| compound | symmetry | experiment | method | result |
|---|---|---|---|---|
| Ta3CrAl2C2 | P3m1 | - | DFT-r2SCAN | interband ε2 (3 eV) 15; interband ε2 (5 eV) 12 |
| YScS2 | R-3m | - | DFT-r2SCAN | mean Bader charge (Y) 1.72 e; mean Bader charge (Sc) 1.63 e; mean Bader charge (S) -1.67 e |
| Tl4N2Br5 | C2/m | - | r2SCAN+rVV10 | formation energy -0.67 eV/atom |
| Sr2Pd4ZnAs3 | P-4m2 | - | DFT-r2SCAN | states at the Fermi level 0.47 per eV per atom |
| stannite Cu2CdGeTe4 | - | - | r2SCAN+rVV10 | gap slope with pressure 26.0 meV/GPa; calculated gap slope with log volume -1.41 eV; calculated least direct gap slope with log volume -3.21 eV; hydrostatic bulk modulus 54.4 GPa |
| ZrF4 | I41/amd | - | DFT-r2SCAN | electron density of states mass 13 m_e; effective density of conduction states at 300 K 1.1e+21 per cm³; distance to the next conduction band 0.29 eV; hole mass 2.8 m_e; hole density of states mass 3.8 m_e; effective density of valence states at 300 K 1.9e+20 per cm³ |
| Tl2SnIBrCl2 | I4mm | - | DFT-HSE06 | calculated least direct gap 1.84 eV; calculated band gap with spin-orbit coupling 1.61 eV; calculated least direct gap with spin-orbit coupling 1.61 eV |
| Sc6C2ON2 | C2/m | - | DFT-r2SCAN | elastic constant (C44) 109 GPa; elastic constant (C55) 126 GPa; elastic constant (C66) 118 GPa; elastic constant (C15) 7.9 GPa; elastic constant (C25) -10.5 GPa; elastic constant (C35) 0.1 GPa |
| CaPtAuGe2 | P4/nmm | - | DFT-r2SCAN | permittivity at 633 nm (ε1) -7.1; permittivity at 633 nm (ε2) 15 |
| RbLi(BH4)2 | Cmc21 | - | DFT-r2SCAN | mean electron effective mass 0.63 m_e |
| InB3O6 | Ibam | - | DFT-r2SCAN | bulk modulus 162 GPa |
| Sr3YSn12 | P4/mmm | - | DFT-r2SCAN | mean Bader basin volume (Sr) 18.7 Å³; mean Bader basin volume (Y) 17.5 Å³; mean Bader basin volume (Sn) 30.9 Å³ |
| Cd4Be3Si3O12S | P-43n | - | DFT-r2SCAN | field gradient Vzz (Cd) -4.50 ×10²¹ V/m²; field gradient's asymmetry (Cd) 0.00; field gradient Vzz (Be) -0.015 ×10²¹ V/m²; field gradient's asymmetry (Be) 0.00; quadrupole coupling size (Be) 0.019 MHz; highest NQR line (Be) 0.010 MHz |
| Ba2CuSi2O7 | C2/c | - | DFT-r2SCAN | electron density of states mass 14 m_e; effective density of conduction states at 300 K 1.3e+21 per cm³; distance to the next conduction band of its spin 2.80 eV; hole mass 7.3 m_e; hole density of states mass 14 m_e; effective density of valence states at 300 K 1.2e+21 per cm³ |
| TiAs2Te6 | C2/m | - | r2SCAN+rVV10 | mean Bader basin volume (Ti) 11.0 Å³; mean Bader basin volume (As) 19.7 Å³; mean Bader basin volume (Te) 33.8 Å³ |
| Sc3CuAu2In3 | P-62m | - | DFT-r2SCAN | states at Fermi level with spin-orbit coupling 0.23 per eV per atom |
| LaYPt | P4/nmm | - | DFT-r2SCAN | colour CIELAB (L*) 78; colour CIELAB (a*) 0.00; colour CIELAB (b*) 14; colour CIELAB (C*) 14 |
| RbCrReO6 | C2 | - | r2SCAN+U shifted to the HSE06 gap | refractive index at long wavelengths 2.14; electronic permittivity 4.58; refractive index at 589 nm 2.31; birefringence at long wavelengths 0.316; birefringence at 589 nm 0.442; onset of direct absorption at 1 per μm 2.60 eV |
| NaAuPaTe3 | P21/m | - | r2SCAN+rVV10 | calculated band gap 0.47 eV |
| Cm2SBr4 | C2/c | - | r2SCAN+rVV10 | hole mass (at 8° from the normal to the bc plane) 0.51 m_e; hole mass (at 8° from c) 3.6 m_e; hole mass (along b) 6.9 m_e |
| YRhIn5 | P4/mmm | - | DFT-r2SCAN | electrons per atom (filled shells, In 5p) 2.0; band centre from the Fermi level (filled shells, In 5p) -3.39 eV |
| NiSi4P4 | P1 | - | DFT-r2SCAN | states at the Fermi level per eV per atom of its element (Ni 3d) 0.16; states at the Fermi level per eV per atom of its element (Si 3p) 0.045; states at the Fermi level per eV per atom of its element (P 3p) 0.033 |
| Y2PtSe | Cmcm | - | DFT-r2SCAN | reflectance (450 nm) 35 %; reflectance (550 nm) 34 %; reflectance (633 nm) 31 %; reflectance (650 nm) 31 % |
| GeO2 | C2221 | GeO2 (P42/mnm): volume 9.20 Å³/atom (diffraction) | DFT-r2SCAN | volume 16.2 Å³/atom |